formula & space group & system & method & result & experimental value \\
\hline
BiMnO3 & C2/c & - & LDA & spin magnetic moment of Mn 3.35 μB & BiMnO3 (monoclinic perovskite, C2): ordered moment = 3.2 μB (for Mn, 20 K, neutron powder diffraction) \\
NbTbBa$_2$O$_6$ & I4/m & - & revPBE & clamped-ion dielectric permittivity ε(∞) 4.80 & - \\
tetragonal BiOI & P4/nmm & on the r2SCAN+rVV10 structure & QSGW & computed direct gap E$_g$^dir 3.24 eV & smallest direct gap = 1.94 eV (298 K, optical absorption) \\
CsCl-type CsI & Pm$\bar{3}$m & - & PBE0 & computed direct gap E$_g$^dir 5.50 eV & band gap = 6.4 eV (B2 (CsCl type), at zero pressure) \\
kagome Fe3Sn2 & R-3m & - & r2SCAN+rVV10 & lattice constant a 5.315 Å; unit cell dimension c 19.768 Å & a = 5.34, c = 19.8 Å \\
RbYTe$_2$O$_6$ & Pnma & on the r2SCAN structure & G0W0 from HSE06 & computed direct gap E$_g$^dir 5.68 eV & - \\
Tl2SnS3 & C2/m & - & LDA & computed band-gap energy 0.24 eV & band gap = 1.44 eV (indirect) \\
hcp Tc & - & - & LAK & volume 14.7 Å³ per atom & volume = 14.30 Å³/atom (diffraction) \\